AM05 gives Pt2BiSb (platinum bismuth antimonide) (P-6m2, No. 187) a N(E) within ~0.4 eV of EF of 0.501 states/eV per atom.
DFT (PBEsol) predicts that PbSnSSe (R3m, No. 160) (remark: without LO-TO splitting) has a maximum zone-center phonon frequency (no LO-TO splitting) of 226 1/cm.
DFT (PBEsol) gives a slab cut parallel to the (101) plane of intermetallic Ta4FeRh (thickness ≈ 8 Å, Mn substituted for the outermost Fe) a ⟨dNN⟩ of 2.486 Å, a thickness between the outermost atoms of 6.295 Å and a minimum distance d_min from a substitution site to any atom in the rest of the slab of 2.336 Å.
HISS predicts that a neutral vacancy on the lead sublattice in a sheet of CaPb2Br6 (calcium lead bromide) (27-atom simulation cell) has a calculated largest gap near EF of 2.891 eV and a calculated electronic gap between occupied and empty levels of 1.437 eV.
HSE06 hybrid DFT gives a neutral interstitial xenon atom in intermetallic BaCo2Ga9 (P6/mmm, No. 191) (24-atom simulation cell) a N(E) within ~0.4 eV of EF of 0.202 states/eV per atom.
HSE06 hybrid DFT predicts that InGa4Al3N8 (Pm) has a calculated largest gap near EF of 3.200 eV and a calculated electronic gap between occupied and empty levels of 3.200 eV.
DFT-LDA gives Ni3Sn-type La3Al (P63/mmc, No. 194) a N(E) within ~0.2 eV of EF of 1.205 states/eV per atom.
HSE06 hybrid DFT gives the (11-20) facet of intermetallic Y4PdCu2Zn (R-3m, No. 166) (4.9-Å-thick slab) a workfunction of 3.16 eV.
r2SCAN meta-GGA predicts that the (100) facet of Be3ZnO4 (beryllium zinc oxide) (I-42m, No. 121) (8.0-Å-thick slab) has an E_surf of 3.24 J m-2.
DFT (PBEsol) gives Sc3Si (Pnma) a volume of 21.1 Å³ per atom.
r2SCAN+rVV10 predicts that the (100) facet of intermetallic Nb6NiCu (I4/mmm, No. 139) (6.9-Å-thick slab) has a workfunction of 4.51 eV.
r2SCAN meta-GGA gives the (110) facet of intermetallic Fe2CoPd3 (P4/mmm, No. 123) (7.5-Å-thick slab) a ⟨dNN⟩ of 2.592 Å, a distance between the top and bottom atomic planes of the slab of 5.802 Å and a minimum atomic pair distance r_min of 2.560 Å.
DFT (PBEsol) gives Na substituting for Ca in Cs2Ca2PAs (P4mm) (1 in 8) a total spin moment ms of the cell of 1 μB and a max. atomic spin moment ms of 0.139 μB.
r2SCAN meta-GGA gives NbPtGe (niobium platinum germanide) (Pnma, No. 62) a lattice parameter along the a axis of 6.524 Å, a unit-cell edge length b of 3.903 Å, a c-axis lattice parameter of 7.553 Å, a calculated density of 12.45 g/cm^3, a ⟨dNN⟩ of 2.526 Å and a minimum atomic pair distance r_min of 2.440 Å. In experiments on it, a = 6.447, b = 3.927, c = 7.502 Å (powder XRD, on the paper's own axes).
SG4 gives the (100) facet of intermetallic TiNb4 (C2/m, No. 12) (13.4-Å-thick slab) a N(E) within ~0.2 eV of EF of 1.397 states/eV per atom.
r2SCAN meta-GGA gives Ba6Mg6In4GaGe (P-62m, No. 189) (remark: doubtful: it relaxed to a cell whose proportions differ from the given one's by over 8%) a volume of 33.1 Å³ per atom.